Within PBEsol, ordered Sn0.5Ge3.5C (I-4m2) (remark: without LO-TO splitting) is found to have a maximum zone-center phonon frequency (no LO-TO splitting) of 494 1/cm.

Within r2SCAN, a neutral Mo vacancy (V_{Mo}) in MoMnP2 (P6_3/mmc) (supercell of 32 atoms) (remark: doubtful) is found to have an electronic DOS in a window of about ±0.4 eV centered on the Fermi energy of 0.484 states/eV per atom, a spin polarization around the Fermi energy of -36.30 %, a total magnetization of the cell of 19.5 μB and a highest spin moment of any atom of 2.738 μB.

The (0 1 0) face of AuScBaSe3 (P2_1/m) (4.1 Å slab) was studied in LDA (remark: doubtful: it includes the strain energy of another functional's geometry), where its E_surf equals 0.50 J m⁻².

The (001) surface of SrPtIn (P213) (10.5 Å film) was studied in PBEsol, where its vacuum work function equals 3.64 eV.

The (11-20) face of copper aluminum diselenide (R3m) (11.9 Å slab) was studied in rMS-RPBEl, where its conduction band minimum below the vacuum level equals 4.01 eV.

Neutral Mo on the Ta site (Mo_{Ta}) (site 2 of 2) in Mo3Ta4 (R-3m) (supercell of 28 atoms) was studied in r2SCAN, where its electronic DOS in a window of about ±0.4 eV centered on the Fermi energy equals 0.715 states/eV per atom.

Within PBEsol, Au3InSnBi (R3) is found to have an electronic DOS in a window of about ±0.4 eV centered on the Fermi energy of 0.417 states/eV per atom.

Within r2SCAN, neutral Pt on the Bi site (Pt_{Bi}) (site 2 of 2) in Bi3Pd12Pt (P4/mmm) (supercell of 32 atoms) is found to have an electronic DOS in a window of about ±0.4 eV centered on the Fermi energy of 0.899 states/eV per atom.

The (11-20) face of magnesium cyanamide (R-3m) (8.2 Å slab) was studied in PBEsol, where its valence band maximum below the vacuum level equals 5.30 eV.

Within r2SCAN, AlAgSiTe4 (I-4) is found to have a length of lattice vector a of 6.165 angstrom and a unit-cell parameter c of 11.46 angstrom.

Lu substituting for Sr (Lu_{Sr}) (site 1 of 2) in Sr3RaS4 (Cmmm) (1 out of 12) was studied in r2SCAN, where its length of lattice vector a equals 8.717 angstrom, its unit cell dimension b equals 12.29 angstrom, its unit-cell parameter c equals 4.319 angstrom, its mean dopant–neighbour distance over the 6 closest atoms equals 2.776 angstrom and its per-atom volume change ΔV/V_0 equals -2.863 %.

Ni2Nb (I4/mmm) was studied in MACE-MPA-0 (machine-learned potential), where its formation energy equals -0.26 eV atom⁻¹.

A neutral Cu vacancy (V_{Cu}) in CuAuCs4As2 (C2/m) (supercell of 32 atoms) was studied in CAM-B3LYP, where its total magnetization of the cell equals 1 μB and its highest spin moment of any atom equals 0.207 μB.

Within r2SCAN+D3(BJ)-ATM, Zr substituting for Zn in ZnTe (F-43m) (1 in 16) is found to have an energy of substitution of 1.08 eV.

The (1 1 0) face of GaInYLa (P4mm) (7.8 Å slab) was studied in r2SCAN, where its vacuum work function equals 3.48 eV.

Au3La3As2PH3 (R3) was studied in r2SCAN, where its bulk modulus B equals 86 GPa.

The (0 1 0) face of Ag2GeSSe2 (Cmc2_1) (3.6 Å slab) was studied in HSE06, where its computed minimum direct energy gap equals 2.471 eV.

Fe3S (I-4) was studied in GAM, where its total magnetic moment per atom equals 1.79 μB/atom.

MnK2I5 (I4mm) was studied in PBEsol, where its total magnetic moment per atom equals 0.50 μB/atom.

The (010) surface of Nb2WTiO8 (Cmmm) (3.4 Å film) was studied in r2SCAN, where its electronic DOS in a window of about ±0.2 eV centered on the Fermi energy equals 0.736 states/eV per atom.

Within HSEsol, Pb2Cd2SnSe5 (R-3m) is found to have a computed minimum direct energy gap of 0.848 eV.

The (1 0 0) face of Nb2ScSi2 (P4/mbm) (13.7 Å slab) was studied in r2SCAN, where its vacuum work function equals 3.84 eV.

Within r2SCAN, the (010) surface of Pb5CdS6 (C2/m) (12.3 Å film) is found to have an E_surf of 0.35 J m⁻².

The (0 1 0) face of CuLaSrTe3 (P2_1/m) (8.7 Å slab) was studied in WC (remark: doubtful: it includes the strain energy of another functional's geometry), where its E_surf equals 0.60 J m⁻².

Within HSE06, Na substituting for Si (Na_{Si}) in stishovite (silica) (dopant: Na, 12.5%) is found to have a computed widest band gap in the vicinity of the Fermi level of 4.915 eV, a computed energy separation between the highest filled and lowest empty states of 0.000 eV, a total magnetization of the cell of 2.999 μB and a highest spin moment of any atom of 0.438 μB. As measured, undoped SiO2 (P42/mnm) has an optical gap of 8.75 eV (single crystal, 290 K, optical absorption threshold).

Within PBEsol, Al3Cu2NiZr3 (P-62m) is found to have a formation energy of -0.55 eV atom⁻¹.

The (11-20) face of Au2InSb (P-6m2) (4.3 Å slab) was studied in MACE-MPA-0 (machine-learned potential), where its E_surf equals 0.45 J m⁻².

Cd substituting for In (Cd_{In}) in InLa3Mg2 (C2/m) (1 out of 4) was studied in PBEsol, where its energy of substitution equals 0.46 eV.

InGa5Al2N4P4 (P1) was studied in PBEsol (remark: doubtful: it relaxed to a cell whose proportions differ from the given one's by over 8%), where its formation energy equals -0.32 eV atom⁻¹.

Within PBEsol, the (11-20) face of WNb3C4 (R-3m) (4.7 Å slab) is found to have a vacuum work function of 4.26 eV.

Within r2SCAN, P substituting for B (P_{B}) in CrB-type nickel monoboride (1 out of 12) is found to have an energy of substitution of 1.57 eV.

The (001) surface of UPt (Cmcm) (6.0 Å film) was studied in LDA (remark: doubtful), where its vacuum work function equals 3.98 eV.